Calculated properties

C$_6$H$_3$I$_2$NSe$_3$ (space group P-1, no. 2)
functional: rSCAN
remark: doubtful
mean electron effective mass: 1.51 m_e

NiSeO$_3$ (space group Pnma, no. 62)
functional: DFT (PBEsol)
remark: not the ground state
largest spin moment on one atom: 1.580 μB
measured: ordered moment = 2.11 μB (perovskite, for Ni, 2.3 K, neutron powder diffraction)

SiGe$_4$ (space group R-3m, no. 166), at 1.5 GPa
functional: HSE06 hybrid DFT
theoretical smallest direct gap: 1.089 eV
measured: Si0.2Ge0.8 (hexagonal (lonsdaleite, 2H) random alloy, P63/mmc): band gap = 0.57 eV (nanostructure, 4 K, photoluminescence)

Gd2Mn2O7 (space group C2/m)
functional: DFT (PBEsol)
volume: 14.4 Å³/atom